DFT results

optB88-vdW predicts that Cr$_{2}$Tl in No. 139 (remark: doubtful: it includes the strain energy of another functional's geometry) has a ΔE$_{f}$ of 0.60 eV per atom.
GLLB-SC predicts that a 2D slab of PbTiBr$_{6}$ (uniaxial strain ε$_{xx}$ = +0.8%, x ∥ shortest lattice vector) has an electron effective mass of 5.04 mₑ.
rigid-ion Morse (force field) predicts that Ba2ZrTiO6 in P4/mmm (at 16 GPa) has an average volume per atom of 12.7 Å³ per atom.
PBE predicts that a 2D slab of copper dichloride (in-plane strain: +0.5%, biaxial) has a VBM depth below vacuum of 6.62 eV.
PBE gives Ca$_{3}$Mn$_{2}$O$_{7}$ in No. 63 (ε_[001] = -2.4%, uniaxial) an electron effective mass of 1.01 mₑ.
LDA gives copper a bulk modulus B of 210 GPa. In experiments on Cu (Fm-3m), the bulk modulus is 140 GPa (293 K, soft).
PBE gives cubic lanthanum aluminium oxide (ε_[111] = -0.8%, uniaxial) an average volume per atom of 11.1 Å³ per atom. In the lab, unstrained LaAlO3 (Pm-3m) shows a volume of 11.11 Å³/atom (diffraction).
LDA predicts that TiTa$_{3}$C$_{4}$ in No. 156 has a DOS within ~0.2 eV of E$_{F}$ of 0.514 states/eV per atom.
r²SCAN predicts that Ti3Nb2Cr3N8 in Pm (+3.6% biaxial strain in the (010) plane) has a net spin moment of 0.41 μB per atom.
MACE-MPA-0 (machine-learned potential) gives Sr2PbSnO6 in Fm-3m a Hill-averaged shear modulus G$_{H}$ of 38.76 GPa, a Young's modulus (Voigt–Reuss–Hill average) of 105.7 GPa, a C$_{11}$ of 250.9 GPa, a C$_{12}$ of 68.38 GPa, a C$_{44}$ of 19.97 GPa and a ν$_{H}$ of 0.364.
PBE0 gives Hg3S2Se in P3m1 (at 6 GPa) a computed direct gap E$_{g}$,dir of 0.517 eV.
PBE gives W$_{2}$IrCo$_{5}$ in No. 38 a DOS within ~0.2 eV of E$_{F}$ of 0.723 states/eV per atom, a degree of spin polarisation around E$_{F}$ of -2.45 % and a largest atomic spin magnetic moment of 0.556 μ_B.
PBE predicts that NbWO$_{4}$ in No. 65 (under 2 GPa pressure) has a cell length a of 7.023 Å, a cell parameter along the b axis of 7.085 Å, a c lattice constant of 2.788 Å, a density of 8.156 g/cm3 and a nearest-neighbor distance averaged over all atoms of 2.003 Å.
revPBE gives half-Heusler zirconium nickel stannide (remark: without LO-TO splitting) a top zone-centre optical mode of 218 cm-1.
LDA predicts that Cd6Se5Te in R3 (-2% uniaxial strain along [0001]) has an average volume per atom of 28.0 Å³ per atom.
rSCAN predicts that InB$_{3}$Sb$_{4}$ in No. 25 has a computed band-gap energy of 0.00 eV.
r²SCAN gives CoFe in No. 13 a net spin moment of 2.28 μB per atom. In experiments on CoFe (Pm-3m), the saturation moment per atom is 2.4 μB (nearly complete atomic order).
PBEsol gives CaPbSn$_{2}$O$_{6}$ in No. 25 a density of 7.136 g/cm3, a nearest-neighbor distance averaged over all atoms of 2.116 Å, a cell length a of 4.035 Å, a cell parameter along the b axis of 8.097 Å, a c lattice constant of 4.136 Å and a ⟨d⟩ from the Sn site to its 6 NNs of 2.050 Å.
PBEsol gives K$_{3}$TaO$_{8}$ in No. 121 ((001) plane strained biaxially by -0.75%) an elastic strain energy of 0.536 meV per atom and a half-trace of the in-plane stress tensor (compression negative) of -0.782 GPa.
EAM (force field) predicts that CoNi$_{4}$Pd$_{5}$ in No. 187 has a bulk modulus B of 157 GPa.
MACE-MPA-0 (machine-learned potential) gives Pt2GeSi in Pmc21 (-0.75% uniaxial strain along [010]) an elastic strain energy of 0.394 meV per atom and a uniaxial stress (tension positive) of -1.025 GPa.
PBE+D3(BJ) predicts that Hf$_{3}$ZrS$_{8}$ in No. 12 (ε_[001] = +1.6%, uniaxial) has a longest S bond length in the first coordination shell of 2.571 Å and a mean lateral strain ε$_{lat}$ of -0.272 %.
HSE06@PBE gives GeBi$_{3}$SbS$_{7}$ in No. 156 ((0001) plane strained biaxially by -3%) a computed band-gap energy of 1.02 eV.
HSE03 predicts that PbFe2SnO6 in R3 has a computed band-gap energy of 2.03 eV.
SCAN gives HfSe2 in P63/mmc (remark: doubtful: it includes the strain energy of another functional's geometry) a ΔE vs. 1T structure of 192.4 meV per atom.
PET-OMat-S (machine-learned potential) gives MoSiC$_{2}$ in No. 115 (remark: without LO-TO splitting) a top zone-centre optical mode of 685 cm-1.
PBEsol predicts that RbInBr4 in P21/c has a bulk modulus B of 16 GPa.
PBEsol+D3(BJ) predicts that GeSiN2O in P1 (P1 order with 64% unlike pairs) (remark: doubtful: it includes the strain energy of another functional's geometry) has a relative energy E$_{rel}$ (reference: Cm ordering) of 5.137 meV per atom.
PBE+D3(BJ) gives InGa3SeS3 in P3m1 (-1% uniaxial strain along [0001]) (remark: without LO-TO splitting) a top zone-centre optical mode of 336 cm-1.
PBE gives Ho$_{9}$Co$_{2}$P$_{4}$ in No. 127 a ΔE$_{f}$ of -0.90 eV per atom.
PBEsol predicts that Ge$_{3}$Si$_{5}$ in No. 156 ((0001) plane strained biaxially by -0.5%) has an elastic strain energy of 0.735 meV per atom and a half-trace of the in-plane stress tensor (compression negative) of -1.080 GPa.
PET-OMat-S (machine-learned potential) gives MnZn in No. 221 (remark: not the ground state) an average volume per atom of 13.6 Å³ per atom.